First-principles data

yellow-phase SnCsI3
functional: DFT-PBE
average volume per atom: 47.3 Å³/atom
lab value: volume 43.59 Å³/atom (300 K, diffraction)

SnNb2C MAX phase
functional: r2SCAN, at 300 K with vibrations
average volume per atom: 16.1 Å³/atom

AlAgTe2 in I-42d
functional: PBE+D3
enthalpy of formation: -0.26 eV per atom

rock salt RbI in Fm-3m
functional: r2SCANh
static k value: 4.8
lab value: static permittivity 4.91 (NaCl type)

rock-salt SrTe in Fm-3m, on the r2SCAN+rVV10 structure
functional: DFT-HSE06
computed band-gap energy: 2.43 eV
lab value: smallest direct gap 3.6 eV (optical spectroscopy)

malayaite (SnCaSiO5)
functional: r2SCAN0
remark: of the electrons alone, at long wavelengths
n: 1.72
birefringence δ: 0.0429
lab value: refractive index 1.784 (malayaite, at 589 nm, single value given for biaxial mineral)

Ni3Ce7 in P63mc
functional: DFT-PBE
average volume per atom: 23.7 Å³/atom

CdBi2S4 in C2/m
functional: HSE06+D3
enthalpy of formation: -0.52 eV per atom

Na5Al3F14 in P4/mnc
functional: HSEsol
enthalpy of formation: -3.42 eV per atom
lab value: formation enthalpy -7581.4 kJ/mol (chiolite, single crystal, 298.15 K, solid-electrolyte emf)

delta-CsPbI3 in Pnma
functional: r2SCAN-L
lattice parameter a: 10.603 Å
b: 4.857 Å
c-axis length: 17.954 Å
lab value: a = 10.455, b = 4.801, c = 17.773 Å (powder X-ray diffraction, on the paper's own axes)

Ba2GdInTe5 in Cmc21
functional: HSEsol
net magnetic moment μ: 0.78 μ_B/atom

CuEr2BaO5 in Pnma
functional: HSEsol
remark: of the electrons alone, at long wavelengths
n: 2.06
birefringence δ: 0.0578